Calculated properties

SrPoO3 [R3c] / HSE / cell volume per atom 17 Å^3/atom
LaPdAs [P6$_{3}$/mmc, No. 194] / r²SCAN / cell volume per atom 22 Å^3/atom
Tc3Sb7 [Im-3m] / r²SCAN / cell volume per atom 21 Å^3/atom
AgLu2CuSe4 [P3m1] / HSE / cell volume per atom 24 Å^3/atom
Th$_{2}$CP [R$\bar{3}$m, No. 166] / r²SCAN / cell volume per atom 22 Å^3/atom
MgFeO$_{3}$ [R3, No. 146] / r2SCAN+U / cell volume per atom 10 Å^3/atom
NaTl$_{2}$Sn [Fm$\bar{3}$m, No. 225] / r²SCAN / cell volume per atom 28 Å^3/atom
Ta$_{2}$BSe$_{2}$ [P$\bar{3}$m1, No. 164] / r2SCAN+rVV10 / cell volume per atom 18 Å^3/atom
BaPdH$_{2}$ [I4/mcm, No. 140] / GGA-PBEsol / cell volume per atom 15 Å^3/atom
K$_{2}$Ni$_{3}$As$_{3}$ [P$\bar{6}$m2, No. 187] / r2SCAN+rVV10 / cell volume per atom 21 Å^3/atom
Nb$_{3}$O$_{2}$Cl$_{5}$ [Pnnm, No. 58] / r2SCAN+rVV10 / cell volume per atom 20 Å^3/atom; vs expt.: volume = 19.56 Å³/atom (diffraction)
GaThN [Cmcm] / r2SCAN+rVV10 / cell volume per atom 21 Å^3/atom
AuBi$_{2}$ [Pa$\bar{3}$, No. 205] / r²SCAN / cell volume per atom 28 Å^3/atom
Na$_{2}$CaMgSb$_{2}$ [Pmc2$_{1}$, No. 26] / r2SCAN+rVV10 / cell volume per atom 28 Å^3/atom
ThZnPN [P4/nmm, No. 129] / r²SCAN / cell volume per atom 18 Å^3/atom
CuBC$_{4}$N$_{4}$ [P$\bar{4}$3m, No. 215] / r2SCAN+rVV10 / cell volume per atom 15 Å^3/atom
SrAl$_{6}$Si$_{4}$ [R$\bar{3}$c, No. 167] / GGA-PBEsol / cell volume per atom 18 Å^3/atom
NaAgAs$_{2}$S$_{4}$ [C2, No. 5] / r²SCAN / cell volume per atom 21 Å^3/atom
PtBaH4 [C2/c] / r2SCAN+rVV10 / cell volume per atom 14 Å^3/atom
KHgSb [P6$_{3}$/mmc, No. 194] / optB86b-vdW / cell volume per atom 34 Å^3/atom
TaSi$_{2}$P$_{2}$ [R3m, No. 160] / r²SCAN / cell volume per atom 19 Å^3/atom
Zr2Os [I4/mcm] / r²SCAN / cell volume per atom 21 Å^3/atom
ThPb [Fm$\bar{3}$m, No. 225] / r2SCAN+rVV10 / cell volume per atom 34 Å^3/atom; vs expt.: ThPb (I41/amd): volume = 29.15 Å³/atom (diffraction)
KSr$_{3}$SnSb [Pmc2$_{1}$, No. 26] / r2SCAN+rVV10 / cell volume per atom 38 Å^3/atom